Q: What does SCAN give for lithium aluminum selenide in #43?
A: The calculated energy gap is 3.5 eV.
In the lab, LiAlSe2 (Pna21) shows a band gap of 3.6 eV (powder, optical band gap).

Task: estimate the HSE12 result for WSi in #198.
Answer: calculated energy gap 0.0 eV

Task: estimate the DD-RSH-CAM result for nitronium nitrate (N2O5) in P63/mmc (at 2 GPa).
Answer: calculated energy gap 6.0 eV

Q: What does SCAN0 give for InScY2N4 in #47?
A: The calculated energy gap is 2.8 eV.